Relaxed structures from a DFT study of Te on P's site in AlP (F-43m)

They can include metastable forms and reference structures, such as a clean host or a free molecule. Learned potentials proposed many of the starting structures, and made any amorphous part.

A periodic cell (Al27P26Te, charge +1), relaxed in r2SCAN:
54
Lattice="-8.2175 0 8.2175 0 8.2175 8.2175 -8.2175 8.2175 0" pbc="T T T"
Al -5.475 2.741 2.741
Al -2.735 5.474 2.744
Al -0.145 2.894 2.885
Al -5.318 8.065 2.897
P -4.105 4.109 4.108
P -6.862 6.826 4.133
P -9.606 9.573 4.13
Al -2.736 2.741 5.479
Al -10.955 5.484 5.477
Al -5.47 5.473 5.479
Al -0.003 5.475 5.479
Al -8.208 8.225 5.497
Al -2.735 8.207 5.479
Al -5.479 10.952 5.5
P -6.875 4.136 6.822
P -4.106 6.848 6.846
P -9.588 6.854 6.843
P -12.303 9.573 6.826
P -9.584 12.326 6.848
P -6.843 9.589 6.857
Al -5.331 2.895 8.069
Al -0.153 8.07 8.06
Al -8.212 5.506 8.22
Al -2.736 5.475 8.211
Al -10.935 8.224 8.223
Al -5.472 8.214 8.216
Al -8.216 10.957 8.216
Al -2.761 10.953 8.22
Al -5.48 13.677 8.223
P -9.608 4.136 9.559
P -12.3 6.826 9.57
P -6.844 6.86 9.588
Te -15.062 9.577 9.587
P -9.576 9.589 9.587
P -4.116 9.59 9.587
P -6.844 12.32 9.585
P -12.298 12.352 9.61
P -9.607 15.042 9.604
Al -2.754 8.224 10.95
Al -5.478 5.5 10.953
Al -8.218 8.215 10.958
Al -10.932 10.951 10.953
Al -8.207 13.676 10.95
P -9.585 6.848 12.326
P -6.846 9.588 12.315
P -9.589 12.337 12.326
P -12.321 15.071 12.326
P -12.298 9.611 12.353
P -15.039 12.353 12.35
Al -5.481 8.223 13.676
Al -8.212 10.954 13.668
P -9.61 9.616 15.036
P -15.045 15.044 15.042
P -12.322 12.335 15.062

A periodic cell (Al64P63Te, charge +1), relaxed in r2SCAN:
128
Lattice="-10.9567 0 10.9567 0 10.9567 10.9567 -10.9567 10.9567 0" pbc="T T T"
Al -5.481 5.479 0.001
Al -5.486 2.745 2.742
Al -8.214 5.473 2.743
Al -2.762 5.501 2.745
Al -5.457 8.196 2.746
Al -0.158 2.9 2.896
Al -8.057 10.799 2.901
P -4.11 4.112 4.109
P -6.846 6.848 4.11
P -9.6 9.556 4.141
P -12.358 12.316 4.14
Al -5.481 0.005 5.476
Al -8.215 2.745 5.47
Al -2.761 2.746 5.499
Al -5.478 5.479 5.479
Al -0.006 5.501 5.5
Al -13.698 8.221 5.479
Al -8.21 8.196 5.5
Al -2.74 8.216 5.48
Al -10.954 10.961 5.503
Al -5.456 10.95 5.501
Al -8.219 13.696 5.506
P -6.848 4.112 6.847
P -4.109 6.848 6.848
P -9.595 6.851 6.847
P -6.846 9.587 6.849
P -15.066 12.323 6.848
P -12.328 15.069 6.848
P -12.329 9.588 6.851
P -9.587 12.328 6.86
Al -5.458 2.746 8.196
Al -13.699 5.485 8.214
Al -8.212 5.501 8.195
Al -2.74 5.479 8.217
Al -16.435 8.221 8.216
Al -10.956 8.223 8.219
Al -5.477 8.216 8.217
Al -0.006 8.197 8.196
Al -13.694 10.961 8.219
Al -8.213 10.954 8.224
Al -2.762 10.951 8.195
Al -10.96 13.701 8.224
Al -5.481 13.697 8.219
Al -8.219 16.435 8.22
P -9.603 4.143 9.553
P -6.847 6.85 9.586
P -12.33 6.855 9.583
P -15.063 9.588 9.584
P -9.588 9.591 9.587
P -4.11 9.587 9.585
P -17.774 12.316 9.555
P -12.326 12.328 9.588
P -6.848 12.33 9.587
P -15.066 15.069 9.586
P -9.586 15.068 9.587
P -12.328 17.806 9.586
Al -8.061 2.901 10.799
Al -0.162 10.799 10.794
Al -10.956 5.507 10.958
Al -5.457 5.501 10.951
Al -13.695 8.222 10.958
Al -8.214 8.226 10.952
Al -2.761 8.197 10.95
Al -16.411 10.961 10.959
Al -10.956 10.96 10.958
Al -5.486 10.954 10.952
Al -13.69 13.701 10.953
Al -8.219 13.696 10.958
Al -2.768 13.696 10.958
Al -10.961 16.428 10.952
Al -8.22 19.15 10.959
P -12.36 4.144 12.311
P -15.066 6.851 12.319
P -9.588 6.863 12.325
P -17.773 9.556 12.314
P -12.327 9.591 12.325
P -6.849 9.59 12.326
Te -20.545 12.325 12.325
P -15.054 12.328 12.326
P -9.588 12.329 12.326
P -4.122 12.329 12.325
P -17.773 15.1 12.341
P -12.327 15.067 12.327
P -6.849 15.068 12.324
P -15.066 17.807 12.334
P -9.588 17.794 12.325
P -12.359 20.514 12.34
Al -8.22 5.507 13.693
Al -10.962 8.226 13.7
Al -5.481 8.222 13.694
Al -13.69 10.954 13.7
Al -8.22 10.96 13.694
Al -2.765 10.962 13.692
Al -16.408 13.696 13.694
Al -10.956 13.696 13.694
Al -13.694 16.435 13.695
Al -10.954 19.149 13.693
P -12.328 6.85 15.066
P -15.064 9.587 15.067
P -9.587 9.591 15.064
P -17.771 12.343 15.099
P -12.327 12.33 15.065
P -6.849 12.328 15.064
P -20.529 15.1 15.097
P -15.063 15.073 15.069
P -9.589 15.068 15.064
P -17.802 17.813 15.068
P -12.33 17.805 15.068
P -15.07 20.546 15.067
Al -8.22 8.222 16.433
Al -10.962 10.954 16.427
Al -13.694 13.697 16.432
Al -16.434 16.441 16.436
Al -10.956 16.435 16.432
P -12.328 9.587 17.803
P -15.066 12.336 17.804
P -9.589 12.329 17.791
P -17.801 15.073 17.808
P -12.331 15.073 17.8
P -20.537 17.807 17.804
P -15.067 17.811 17.803
P -17.803 20.545 17.8
Al -8.221 10.962 19.147
Al -10.956 13.696 19.146
P -12.361 12.344 20.509
P -15.069 15.073 20.539
P -17.802 17.805 20.54
P -20.53 20.514 20.511

A periodic cell (Al27P26Te, charge +1), relaxed in HSE06:
54
Lattice="-8.2175 0 8.2175 0 8.2175 8.2175 -8.2175 8.2175 0" pbc="T T T"
Al -5.475 2.741 2.741
Al -2.735 5.474 2.744
Al -0.145 2.894 2.885
Al -5.318 8.065 2.897
P -4.105 4.109 4.108
P -6.862 6.826 4.133
P -9.606 9.573 4.13
Al -2.736 2.741 5.479
Al -10.955 5.484 5.477
Al -5.47 5.473 5.479
Al -0.003 5.475 5.479
Al -8.208 8.225 5.497
Al -2.735 8.207 5.479
Al -5.479 10.952 5.5
P -6.875 4.136 6.822
P -4.106 6.848 6.846
P -9.588 6.854 6.843
P -12.303 9.573 6.826
P -9.584 12.326 6.848
P -6.843 9.589 6.857
Al -5.331 2.895 8.069
Al -0.153 8.07 8.06
Al -8.212 5.506 8.22
Al -2.736 5.475 8.211
Al -10.935 8.224 8.223
Al -5.472 8.214 8.216
Al -8.216 10.957 8.216
Al -2.761 10.953 8.22
Al -5.48 13.677 8.223
P -9.608 4.136 9.559
P -12.3 6.826 9.57
P -6.844 6.86 9.588
Te -15.062 9.577 9.587
P -9.576 9.589 9.587
P -4.116 9.59 9.587
P -6.844 12.32 9.585
P -12.298 12.352 9.61
P -9.607 15.042 9.604
Al -2.754 8.224 10.95
Al -5.478 5.5 10.953
Al -8.218 8.215 10.958
Al -10.932 10.951 10.953
Al -8.207 13.676 10.95
P -9.585 6.848 12.326
P -6.846 9.588 12.315
P -9.589 12.337 12.326
P -12.321 15.071 12.326
P -12.298 9.611 12.353
P -15.039 12.353 12.35
Al -5.481 8.223 13.676
Al -8.212 10.954 13.668
P -9.61 9.616 15.036
P -15.045 15.044 15.042
P -12.322 12.335 15.062

A periodic cell (Al27P26Te, net moment 1 μB), relaxed in HSE06:
54
Lattice="-8.2175 0 8.2175 0 8.2175 8.2175 -8.2175 8.2175 0" pbc="T T T"
Al -2.751 0.012 2.74
Al -5.468 2.742 2.748
Al -2.735 5.479 2.753
Al -0.151 2.907 2.89
Al -5.301 8.051 2.918
P -4.103 4.116 4.115
P -6.867 6.831 4.141
P -9.602 9.585 4.125
Al -5.474 0.012 5.464
Al -10.955 5.481 5.48
Al -5.463 5.481 5.482
Al -0.012 5.481 5.476
Al -8.219 8.231 5.495
Al -2.737 8.203 5.479
Al -10.956 10.956 5.481
Al -5.474 10.96 5.5
P -6.876 4.143 6.823
P -9.593 6.865 6.841
P -12.31 9.583 6.834
P -9.591 12.336 6.843
P -4.113 6.859 6.855
P -6.847 9.596 6.856
Al -0.172 8.06 8.045
Al -5.328 2.906 8.068
Al -8.222 5.504 8.214
Al -2.74 5.481 8.209
Al -10.94 8.23 8.219
Al -5.472 8.223 8.219
Al -8.225 10.961 8.21
Al -2.757 10.961 8.218
Al -5.48 13.687 8.224
P -9.609 4.144 9.558
P -12.295 6.832 9.571
P -6.845 6.86 9.589
Te -15.062 9.569 9.592
P -9.579 9.598 9.586
P -4.112 9.597 9.59
P -6.848 12.324 9.589
P -12.301 12.36 9.614
P -9.613 15.05 9.603
Al -5.469 5.501 10.963
Al -8.218 8.224 10.958
Al -10.938 10.958 10.959
Al -8.214 13.688 10.953
P -9.58 6.86 12.319
P -6.846 9.597 12.322
P -9.585 12.342 12.32
P -12.317 15.081 12.334
P -12.296 9.62 12.36
P -15.038 12.361 12.353
Al -8.221 10.961 13.675
P -9.617 9.624 15.034
P -15.047 15.049 15.037
P -12.329 12.343 15.07

A periodic cell (Al27P26Te, charge +1), relaxed in DD-RSH-CAM:
54
Lattice="-8.2175 0 8.2175 0 8.2175 8.2175 -8.2175 8.2175 0" pbc="T T T"
Al -5.475 2.741 2.741
Al -2.735 5.474 2.744
Al -0.145 2.894 2.885
Al -5.318 8.065 2.897
P -4.105 4.109 4.108
P -6.862 6.826 4.133
P -9.606 9.573 4.13
Al -2.736 2.741 5.479
Al -10.955 5.484 5.477
Al -5.47 5.473 5.479
Al -0.003 5.475 5.479
Al -8.208 8.225 5.497
Al -2.735 8.207 5.479
Al -5.479 10.952 5.5
P -6.875 4.136 6.822
P -4.106 6.848 6.846
P -9.588 6.854 6.843
P -12.303 9.573 6.826
P -9.584 12.326 6.848
P -6.843 9.589 6.857
Al -5.331 2.895 8.069
Al -0.153 8.07 8.06
Al -8.212 5.506 8.22
Al -2.736 5.475 8.211
Al -10.935 8.224 8.223
Al -5.472 8.214 8.216
Al -8.216 10.957 8.216
Al -2.761 10.953 8.22
Al -5.48 13.677 8.223
P -9.608 4.136 9.559
P -12.3 6.826 9.57
P -6.844 6.86 9.588
Te -15.062 9.577 9.587
P -9.576 9.589 9.587
P -4.116 9.59 9.587
P -6.844 12.32 9.585
P -12.298 12.352 9.61
P -9.607 15.042 9.604
Al -2.754 8.224 10.95
Al -5.478 5.5 10.953
Al -8.218 8.215 10.958
Al -10.932 10.951 10.953
Al -8.207 13.676 10.95
P -9.585 6.848 12.326
P -6.846 9.588 12.315
P -9.589 12.337 12.326
P -12.321 15.071 12.326
P -12.298 9.611 12.353
P -15.039 12.353 12.35
Al -5.481 8.223 13.676
Al -8.212 10.954 13.668
P -9.61 9.616 15.036
P -15.045 15.044 15.042
P -12.322 12.335 15.062

A periodic cell (Al27P26Te, net moment 1 μB), relaxed in DD-RSH-CAM:
54
Lattice="-8.2175 0 8.2175 0 8.2175 8.2175 -8.2175 8.2175 0" pbc="T T T"
Al -2.751 0.012 2.74
Al -5.468 2.742 2.748
Al -2.735 5.479 2.753
Al -0.151 2.907 2.89
Al -5.301 8.051 2.918
P -4.103 4.116 4.115
P -6.867 6.831 4.141
P -9.602 9.585 4.125
Al -5.474 0.012 5.464
Al -10.955 5.481 5.48
Al -5.463 5.481 5.482
Al -0.012 5.481 5.476
Al -8.219 8.231 5.495
Al -2.737 8.203 5.479
Al -10.956 10.956 5.481
Al -5.474 10.96 5.5
P -6.876 4.143 6.823
P -9.593 6.865 6.841
P -12.31 9.583 6.834
P -9.591 12.336 6.843
P -4.113 6.859 6.855
P -6.847 9.596 6.856
Al -0.172 8.06 8.045
Al -5.328 2.906 8.068
Al -8.222 5.504 8.214
Al -2.74 5.481 8.209
Al -10.94 8.23 8.219
Al -5.472 8.223 8.219
Al -8.225 10.961 8.21
Al -2.757 10.961 8.218
Al -5.48 13.687 8.224
P -9.609 4.144 9.558
P -12.295 6.832 9.571
P -6.845 6.86 9.589
Te -15.062 9.569 9.592
P -9.579 9.598 9.586
P -4.112 9.597 9.59
P -6.848 12.324 9.589
P -12.301 12.36 9.614
P -9.613 15.05 9.603
Al -5.469 5.501 10.963
Al -8.218 8.224 10.958
Al -10.938 10.958 10.959
Al -8.214 13.688 10.953
P -9.58 6.86 12.319
P -6.846 9.597 12.322
P -9.585 12.342 12.32
P -12.317 15.081 12.334
P -12.296 9.62 12.36
P -15.038 12.361 12.353
Al -8.221 10.961 13.675
P -9.617 9.624 15.034
P -15.047 15.049 15.037
P -12.329 12.343 15.07
